With PBE+D3, we obtain for chalcopyrite ZnSnP2 (I-42d) (remark: the highest polar mode's) a zone-centre transverse optical phonon frequency of 354 cm⁻¹.
Calculations on BiCu3O2(SeO3)2Cl (Pmmn) (structure relaxed with r2SCAN+D3) with HSE06 (remark: on the structure from r²SCAN+D3) yield an electronic part of the relative permittivity (ε_el) of 3.96.
Calculations on Co2SiO4 (Pnma) with B3LYP yield an isotropic modulus of rigidity of 54.3 GPa, an isotropic modulus of elasticity E of 144 GPa, an aggregate Poisson's ratio of 0.326, an elastic tensor component C11 of 189 GPa, an elastic tensor component C12 of 94.1 GPa and an elastic tensor component C13 of 89.3 GPa. Experimentally, Co2SiO4 (Pnma) has a shear modulus of 62 GPa (ultrasonic resonance) and a Poisson's ratio of 0.316 (olivine, single crystal, 298 K, Hill average of single-crystal constants, resonance).
With HSE06, we obtain for alpha-AlO(OH) an E_form of -2.39 eV/atom. When it is measured, the formation enthalpy is -2000 kJ/mol for Al2O3(H2O) (diaspore, 298 K).
Calculations on NaH (Fm-3m) with SCAN yield a mean atomic volume of 13.3 Å³ per atom. In the lab, it shows a volume of 14.53 Å³/atom (diffraction).
Calculations on double perovskite Ca2AlTaO6 with r2SCAN+rVV10 yield a mean atomic volume of 11.0 Å³ per atom.
Calculations on zinc-blende BP (F-43m) with LDA (remark: without LO-TO splitting) yield a maximum zone-center phonon frequency (no LO-TO splitting) of 822 cm⁻¹. Experiment gives it a highest zone-centre phonon of 794 cm⁻¹ (zinc blende, 300 K, Raman scattering).
Calculations on XA-type Fe2CoSi with optB88-vdW yield a lattice constant a of 5.601 angstrom. Experiment gives Fe2CoSi (F-43m) a = 5.64 Å (polycrystal, 295 K, powder X-ray diffraction).